Computed values

[LDA] Ti2Ni (space group I4/mcm) (remark: doubtful: it includes the strain energy of another functional's geometry): formation energy = -0.3 eV per atom; vs observed: Ti2Ni (Fd-3m): formation enthalpy = -83.68 kJ/mol (298 K)
[r2SCAN] Rb2VCl5Br (space group I4mm), Cr atom occupying a vanadium lattice site (Cr_V), 1 in 4 (remark: doubtful: the run may have ended in a false, metastable or unconverged electronic or spin state): density of states within about 0.4 eV of the Fermi level = 0.352 states/eV per atom, spin polarisation near the Fermi level = 80.38 %, largest spin moment on one atom = 2.730 μB
[HSE06] ordered Ga0.25Al0.75N (space group I-42m), neutral missing Al atom (VAl) (site 1 of 2), 40-atom cell: calculated widest gap near the Fermi level = 2.339 eV, calculated gap between filled and empty levels = 1.358 eV, net spin moment of the cell = 3 μB, largest spin moment on one atom = 0.544 μB; vs observed: Ga0.25Al0.75N (alloy, wurtzite, P63mc): band gap = 5.25 eV (film, 300 K, deep-UV photoluminescence)
[HSE06] Mg3STe2 (space group Imm2): calculated band gap = 2.8 eV
[rVV10] NbW2S4Te2 (space group Cm): volume = 22 Å³ per atom
[PBEsol] L21 TiCo2Ge: density of states within about 0.2 eV of the Fermi level = 0.423 states/eV per atom, mean Fermi velocity = 2.570 10⁵ m/s, spin polarisation near the Fermi level = 22.38 %, largest spin moment on one atom = 1.006 μB
[vdW-DF2] BaIrO3 (space group C2/c), La atom occupying a Ba lattice site (LaBa) (10-fold site), 1 in 6 (remark: doubtful: it includes the strain energy of another functional's geometry): substitution energy = -1.6 eV
[BEEF-vdW] ZrVCuAgGa4 (space group Pmm2) (remark: doubtful: it includes the strain energy of another functional's geometry): energy of mixing from ZrVCu2Ga4 and ZrVAg2Ga4 in the P4mm structure = 23.61 meV/atom